Calculated properties

DD-r2SCANH predicts that Rb<sub>2</sub>LiNF<sub>6</sub> in Fm-3m has a theoretical band-gap energy of 5.99 eV.

GW (G0W0 from HSE06) predicts that Ag<sub>3</sub>AsO<sub>4</sub> in R3c (ε_[11-20] = +0.5%, uniaxial) has a theoretical band-gap energy of 1.81 eV. In experiments on unstrained Ag3AsO4 (P-43n), the band gap is 1.6 eV (powder).

DFT-HSE06 gives hexagonal Pd<sub>2</sub>Si (ε_[11-20] = +0.75%, uniaxial) a theoretical band-gap energy of 0.00 eV. Experimentally, unstrained Pd2Si (P-62m) has a band gap of 0 eV (a metal, no gap).

DFT-PBEsol predicts that intermetallic CuAu<sub>5</sub> in P2/m has a theoretical band-gap energy of 0.00 eV.

PBEsol+SOC predicts that HgZn<sub>3</sub>Se<sub>3</sub>Te in P3m1 has a theoretical band-gap energy of 0.00 eV.

M08-SO predicts that Pb3CdSe4 in Amm2 (at 2 GPa) has a theoretical band-gap energy of 2.58 eV.

DFT-r2SCAN predicts that ordered Ga<sub>0.625</sub>Al<sub>0.375</sub>As in Cm (at 4 GPa) has a theoretical band-gap energy of 1.46 eV.

MN15 gives Ag3InGa2Se6 in I-4 a theoretical band-gap energy of 2.31 eV.

rev-vdW-DF2 gives ordered Sn<sub>0.5</sub>Ge<sub>0.5</sub>Se in Pmn2<sub>1</sub> a theoretical band-gap energy of 0.42 eV.

DD-r2SCANH predicts that Zr2SOH2Br2 in Pm has a theoretical band-gap energy of 3.64 eV.

optPBE-vdW predicts that intermetallic Au<sub>2</sub>CoSn in F-43m has a theoretical band-gap energy of 0.00 eV.

HSE06@PBE predicts that a sheet of Sb2S3 (-0.8% uniaxial strain along a shortest lattice vector) has a theoretical band-gap energy of 2.07 eV.

DFT-HSE06 gives La2YMn4Sn4 in Immm (at 4 GPa) (remark: not the ground state) a theoretical band-gap energy of 0.00 eV.

HSE12s+SOC predicts that LuIrAl in P-62m has a theoretical band-gap energy of 0.00 eV.

DFT-HSE06 gives the niobium boride Nb<sub>3</sub>B<sub>2</sub> in P4/mbm a theoretical band-gap energy of 0.00 eV. Measurements on it find a band gap of 0 eV (metallic, no gap).

DFT-PBEsol predicts that Ca<sub>4</sub>TeSF<sub>4</sub> in Cmmm (ε_[010] = +2.4%, uniaxial) has a theoretical band-gap energy of 2.32 eV.

PBEsol+DMFT predicts that intermetallic Co<sub>3</sub>NiGa<sub>2</sub> in P-3m1 (using the Rh<sub>3</sub>NiGa<sub>2</sub> cell parameters) has a theoretical band-gap energy of 0.00 eV.

DFT-PBEsol predicts that LaSc<sub>3</sub>Co<sub>4</sub>Ge<sub>2</sub>Si<sub>2</sub> in I4mm (-3% (001) biaxial strain) has a theoretical band-gap energy of 0.00 eV.

GAM predicts that VNi5 in C2/m has a theoretical band-gap energy of 0.00 eV.

PBEsol+DMFT predicts that intermetallic CrCoPt<sub>6</sub> in P4mm ((001) plane strained biaxially by +2%, remaining dimensions unchanged) has a theoretical band-gap energy of 0.00 eV.

GAM predicts that the cadmium lead mercury selenide CdPbHg<sub>6</sub>Se<sub>8</sub> in Pm (remark: doubtful: the gap is so narrow that the bands may be crossed or inverted) has a theoretical band-gap energy of 0.10 eV.

GW (G0W0 from r2SCAN) gives Ba3ZrTi2O9 in Amm2 a theoretical band-gap energy of 3.62 eV.

DFT-PBEsol gives intermetallic GaBi<sub>5</sub> in C2/c (at 6 GPa) a theoretical band-gap energy of 0.00 eV.

DFT-r2SCAN predicts that the zirconium iron silicide Zr<sub>2</sub>FeSi<sub>2</sub> in C2/m (ε_[001] = -1%, uniaxial) has a theoretical band-gap energy of 0.00 eV.

DFT-PBEsol gives Cd<sub>3</sub>MnS<sub>3</sub>Se in Amm2 (-1% (001) biaxial strain) a theoretical band-gap energy of 0.45 eV.

OFR2 gives Nb2Co3Al in P4/mmm (+4.5% biaxial strain in the (110) plane) a theoretical band-gap energy of 0.00 eV.

PBEsol+DMFT predicts that intermetallic WCo<sub>5</sub> in Cmmm (using the MnCo<sub>5</sub> cell parameters) has a theoretical band-gap energy of 0.00 eV.

DFT (LDA) gives intermetallic Pd<sub>2</sub>Zn<sub>3</sub> in P-3m1 (+3% (0001) biaxial strain) a theoretical band-gap energy of 0.00 eV.

evGW0@PBEsol gives ordered Si<sub>0.5</sub>Sn<sub>0.5</sub> in P3m1 a theoretical band-gap energy of 0.75 eV.

DFT-HSE06 gives SiC<sub>2</sub>N<sub>4</sub> in Pn-3m (+3.6% (111) biaxial strain) a theoretical band-gap energy of 5.56 eV.

DFT (LDA) gives ordered SrSi<sub>0.25</sub>Ge<sub>0.75</sub> in Cm a theoretical band-gap energy of 0.00 eV.

N12 predicts that intermetallic CsRb<sub>3</sub>Cu<sub>2</sub>Sn<sub>2</sub> in Pm (-0.5% (010) biaxial strain) has a theoretical band-gap energy of 0.00 eV.